First-principles data

compound; space group; case; method; volume [Å³/atom]; expt.
MnB2O4; C2221; -; r²SCAN+U; 8.8; -
ilmenite-type ZnGeO3; -; -; DFT (r2SCAN); 9.9; -
RbVWBr6; P3m1; -; r²SCAN+U+rVV10; 33.3; -
VCrSi4; P4/mmm; -; DFT (r2SCAN); 12.1; -
LaCdZn3; Cmcm; -; DFT (r2SCAN); 20.9; -
LiGaH4; P3121; -; DFT (r2SCAN); 12.6; -
Cs3PS3; R3m; -; r²SCAN+rVV10; 32.7; -
Y3Mg4Ga2; P-62m; -; DFT (r2SCAN); 23.8; -
double perovskite Ca2FeOsO6; P21/c; -; DFT-PBE; 11.6; -
TiVF6; Fm-3m; -; DFT-PBE; 15.0; -
AgCuMnTe2; Cc; -; DFT (r2SCAN); 26.6; -
Rb5Br7; P2/m; -; DFT (r2SCAN); 42.1; -
K2Mg(CO3)2; R-3m; -; PBE0; 12.2; -
YHgF3; Pm-3m; -; DFT-PBE; 18.1; -
CuNi2Pd3Te4; Cm; no spin; DFT (r2SCAN); 18.6; -
La3Ni10H17; P-31m; -; DFT-PBEsol; 8.6; -
TiVO4; Pmc21; -; r²SCAN+U; 11.1; -
infinite-layer CaCuO2; -; -; DFT (r2SCAN); 11.6; -
Zn(OH)2·3H2O; P1; -; r²SCAN+rVV10; 7.2; -
MgFe4As2; P42/mnm; -; DFT (r2SCAN); 14.8; -
CaCu3V4O12; Im-3; -; DFT-PBE; 9.8; volume 9.66 Å³/atom (diffraction)
Na2C2; C2/m; -; DFT (r2SCAN); 18.1; Na2C2 (I41/acd): volume 17.13 Å³/atom (diffraction)
PaBeGe; I41md; -; DFT (r2SCAN); 17.9; -
Rh2TiAl; P4/mmm; -; DFT (r2SCAN); 14.1; -